First-principles data

With r2SCAN+U, we obtain for As1 H1 Mn1 O3 in P21 a maximum on-site magnetic moment of 4.04 μB, a net magnetization of 0.00 T and an energy of the lowest non-ferromagnetic order relative to the ferromagnetic state of -20 meV per magnetic atom.

With DFT (r2SCAN), we obtain for perovskite GdNiO3 in Pnma (remark: the magnetic order is undecided) a maximum on-site magnetic moment of 6.86 μB, a net magnetization of 1.74 T, a magnitude of the spin polarisation of the Fermi-level density of states of 100 % and an energy of the lowest non-ferromagnetic order relative to the ferromagnetic state of 1 meV per magnetic atom. As measured, it has a saturation moment per atom of 1.5 μB (powder, in a saturating field, 2 K, magnetization to 14 T).

With r2SCAN+U, we obtain for Cr1 O6 Sr2 Tc1 in I4/m a maximum on-site magnetic moment of 2.27 μB, a net magnetization of 0.10 T, a magnitude of the spin polarisation of the Fermi-level density of states of 100 % and an energy of the lowest non-ferromagnetic order relative to the ferromagnetic state of -212 meV per magnetic atom.

Calculations on F2 Mn1 O1 in C2/c with r2SCAN+U yield a maximum on-site magnetic moment of 3.14 μB, a net magnetization of 0.79 T, a magnitude of the spin polarisation of the Fermi-level density of states of 100 % and an energy of the lowest non-ferromagnetic order relative to the ferromagnetic state of 27.7 meV per magnetic atom.

With DFT (r2SCAN), we obtain for Fe1 Mn4 Sb4 in P-6m2 (remark: the magnetic order is undecided) a maximum on-site magnetic moment of 3.95 μB, a net magnetization of 1.10 T, a magnitude of the spin polarisation of the Fermi-level density of states of 0.0 % and an energy of the lowest non-ferromagnetic order relative to the ferromagnetic state of 3 meV per magnetic atom.

Calculations on F2 Hf1 Ni1 O2 in I41md with r2SCAN+U yield a maximum on-site magnetic moment of 1.73 μB, a net magnetization of 0.00 T and an energy of the lowest non-ferromagnetic order relative to the ferromagnetic state of -3.3 meV per magnetic atom.

With DFT (r2SCAN), we obtain for Cl6 Cs2 Re1 in Fm-3m a maximum on-site magnetic moment of 1.84 μB, a net magnetization of 0.00 T and an energy of the lowest non-ferromagnetic order relative to the ferromagnetic state of -5 meV per magnetic atom.

Calculations on Cl12 Mn7 in P-3m1 with r2SCAN+U+rVV10 (remark: the magnetic order is undecided) yield a maximum on-site magnetic moment of 4.49 μB, a net magnetization of 0.41 T and an energy of the lowest non-ferromagnetic order relative to the ferromagnetic state of -90 meV per magnetic atom.

Calculations on Mg3 Ni4 O8 in R-3m with PBE+U yield a maximum on-site magnetic moment of 1.71 μB, a net magnetization of 0.00 T and an energy of the lowest non-ferromagnetic order relative to the ferromagnetic state of -3 meV per magnetic atom.

Calculations on Gd2 S3 in I-42d with r2SCAN+rVV10 yield a maximum on-site magnetic moment of 6.97 μB, a net magnetization of 0.00 T and an energy of the lowest non-ferromagnetic order relative to the ferromagnetic state of -4 meV per magnetic atom.

Calculations on Fe3 Li2 Mo1 O8 in C2 with r2SCAN+U yield a maximum on-site magnetic moment of 3.95 μB, a net magnetization of 0.08 T and an energy of the lowest non-ferromagnetic order relative to the ferromagnetic state of -8 meV per magnetic atom.

With DFT (r2SCAN), we obtain for Bi3 Co1 O13 Os3 in Cm a maximum on-site magnetic moment of 0.93 μB, a net magnetization of 0.08 T, a magnitude of the spin polarisation of the Fermi-level density of states of 11 % and an energy of the lowest non-ferromagnetic order relative to the ferromagnetic state of -74 meV per magnetic atom.

With DFT (r2SCAN), we obtain for Ba2MnBi2 in Ibam a maximum on-site magnetic moment of 4.30 μB, a net magnetization of 0.00 T and an energy of the lowest non-ferromagnetic order relative to the ferromagnetic state of -102 meV per magnetic atom.

Calculations on Cl6 K2 Ni1 V1 in I4/m with r2SCAN+rVV10 yield a maximum on-site magnetic moment of 2.37 μB, a net magnetization of 0.00 T and an energy of the lowest non-ferromagnetic order relative to the ferromagnetic state of -34 meV per magnetic atom.

Calculations on O4 Pt1 Rh2 in R-3m with r2SCAN+rVV10 yield a maximum on-site magnetic moment of 0.20 μB, a net magnetization of 0.00 T, a magnitude of the spin polarisation of the Fermi-level density of states of 0.0 % and an energy of the lowest non-ferromagnetic order relative to the ferromagnetic state of -5 meV per magnetic atom.

Calculations on MnTiO4 in I41md with PBE+U yield a maximum on-site magnetic moment of 2.72 μB, a net magnetization of 0.57 T and an energy of the lowest non-ferromagnetic order relative to the ferromagnetic state of 2 meV per magnetic atom.